Computed values

formula; space group; system; functional; cell volume per atom [A^3/atom]; measured
tetragonal lead zirconium oxide Pb3Zr2O7; No. 139; under 3 GPa; r2SCAN; 14.9; -
cubic Ga4PN3; No. 215; -; PBE+D3(BJ); 13.6; -
fluorite-type nickel disilicide; -; ε_biax = +2% in the (110) plane; PBEsol; 13.3; unstrained NiSi2 (Fm-3m): volume = 13.17 Å³/atom (diffraction)
gamma-GaSe; R3m; -; optB88-vdW; 26.0; GaSe (P63/mmc): volume = 24.24 Å³/atom (diffraction)
Pb2ZrSnO6; Pmm2; +3.6% biaxial strain in the (010) plane; PBEsol; 14.8; -
orthorhombic calcium indium oxide Ca2In2O5; No. 46; -; PBE; 14.7; -
trigonal lanthanum bismuth indium oxide LaBiIn2O6; No. 164; -; MACE-MPA-0 (machine-learned potential); 15.9; -
Ruddlesden-Popper Sr2ZrO4; -; ε_biax = +2.4% in the (001) plane; revTPSS; 16.2; -
monoclinic In2GeSiO7; No. 8; -; SevenNet-0 (machine-learned potential); 12.9; -
tetragonal lithium silver chloride LiAgCl2; No. 123; -; PBEsol; 19.0; -
orthorhombic ordered Hf0.5Zr0.5SiO4; No. 47; -; PBEsol; 10.4; -
orthorhombic iron cobalt silicide FeCoSi4; No. 74; -; MACE-MPA-0 (machine-learned potential); 13.0; -